Calculations on Ti4ZnRh (P4/nmm) (2 + 2 superlattice) with r2SCAN yield an average volume per atom of 15.7 Å³/atom.

In experiments on BiSbO4 (C2/c), the volume is 12.86 Å³/atom (293 K, diffraction). With r2SCAN, we obtain for BiSbO4 (I41/a) an average volume per atom of 13.6 Å³/atom.

With PET-OMat-S (machine-learned potential), we obtain for Ni$_{2}$AlB$_{2}$ (Cmmm) an average volume per atom of 9.2 Å³/atom.

Calculations on TaCo2Al (Fm-3m) with HSE06 yield an average volume per atom of 13.1 Å³/atom.

Calculations on Al$_{2}$AsP (P$\bar{6}$m2) (1 + 1 superlattice) with GFN1-xTB (tight binding) yield an average volume per atom of 17.0 Å³/atom.

With r2SCAN+SOC, we obtain for Ti4IrCu (P4/mmm) an average volume per atom of 15.3 Å³/atom.

Calculations on BaMgSbH (P4/nmm) with r2SCAN yield an average volume per atom of 25.8 Å³/atom.

Calculations on RbKNb$_{2}$O$_{6}$ (Amm2) (2 + 2 superlattice) with SevenNet-l3i5 (machine-learned potential) yield an average volume per atom of 14.1 Å³/atom.

With HSE06, we obtain for Rb2SrCaAsP (Pmm2) (1 + 1 superlattice) an average volume per atom of 36.4 Å³/atom.

With MS1, we obtain for Zr$_{2}$MnZn (P4/mmm) an average volume per atom of 17.3 Å³/atom.

With PET-OMat-S (machine-learned potential), we obtain for HfTiGe (P4/nbm) (2 + 2 superlattice) an average volume per atom of 18.0 Å³/atom.

With N12, we obtain for Ti$_{2}$SeS (P$\bar{6}$m2) (1 + 1 superlattice) an average volume per atom of 15.0 Å³/atom.

Calculations on TaTiSi (P4/mbm) (1 + 1 superlattice) with PBEsol+SOC yield an average volume per atom of 15.4 Å³/atom.

Calculations on SrCaIr$_{2}$O$_{6}$ (Amm2) (1 + 1 superlattice) with HSE06 yield an average volume per atom of 11.7 Å³/atom.

Calculations on VWIr4 (P2/c) (2 + 2 superlattice) with PBEsol yield an average volume per atom of 14.1 Å³/atom.

Calculations on LaYAl$_{2}$O$_{6}$ (P4/mmm) (1 + 1 superlattice) with HSE06 yield an average volume per atom of 10.3 Å³/atom.

Calculations on SrCaAg$_{2}$As$_{2}$ (P$\bar{3}$m1) with PET-OMAD-S (machine-learned potential) yield an average volume per atom of 22.8 Å³/atom.

Measurements on GdGa2 (P6/mmm) find a volume of 21.30 Å³/atom (diffraction). With r2SCAN, we obtain for GdGa$_{2}$ (P6/mmm) an average volume per atom of 21.3 Å³/atom.

Calculations on Mo$_{2}$B$_{3}$ (Cmcm) with r2SCAN yield an average volume per atom of 9.4 Å³/atom.

In experiments on BaPbO3 (C2/m), the volume is 15.47 Å³/atom (diffraction). With HISS, we obtain for cubic barium metaplumbate an average volume per atom of 15.2 Å³/atom.

Calculations on Sr$_{2}$CeZrN$_{4}$ (P2/c) (2 + 2 superlattice) with r2SCAN yield an average volume per atom of 15.9 Å³/atom.

Calculations on ZrMnZn$_{3}$Hg (R3m) with PBEsol yield an average volume per atom of 15.8 Å³/atom.

Calculations on YScN$_{2}$ (P4/nmm) (2 + 2 superlattice) with PET-OMat-S (machine-learned potential) yield an average volume per atom of 13.2 Å³/atom.

With MS0, we obtain for AuAg2S2 (I4/mmm) an average volume per atom of 21.1 Å³/atom.